DFT results

- baddeleyite titanium dioxide: GGA-PBEsol mean atomic volume 10 Å³/atom; vs measured: volume 8.68 Å³/atom (diffraction)
- ordered GeS0.5Se0.5 (space group Amm2), at 1 GPa: rVV10 mean atomic volume 22 Å³/atom
- Ti2NbCu3 (space group P3m1), at 15 GPa: SevenNet-0 (machine-learned potential) mean atomic volume 13 Å³/atom
- HfTiNbN3 (space group P3m1), (0001) plane strained biaxially by -2.4%: PET-MAD-S 1.6 (machine-learned potential) mean atomic volume 10 Å³/atom
- Ga5As2Sb3 (space group R3m), -3% uniaxial strain along [0001]: PET-OMAD-S (machine-learned potential) mean atomic volume 26 Å³/atom
- ordered SnGe0.5Si1.5N4 (space group Pm): GGA-PBEsol mean atomic volume 12 Å³/atom
- Au2ZnSiS4 (space group I-42m): GGA-PBEsol mean atomic volume 20 Å³/atom
- Ni2RuCuAl2 (space group P-4m2), at 10 GPa: GGA-PBEsol mean atomic volume 14 Å³/atom
- SnSi5 (space group P3m1): GFN1-xTB (tight binding) mean atomic volume 23 Å³/atom
- InSe (space group R3m), +0.75% biaxial strain in the (0001) plane: PBE+D3(BJ) mean atomic volume 29 Å³/atom
- half-Heusler TaFeSb (space group F-43m): GGA-PBE mean atomic volume 18 Å³/atom
- AgC6 (space group P6/mmm): GGA-PBE mean atomic volume 15 Å³/atom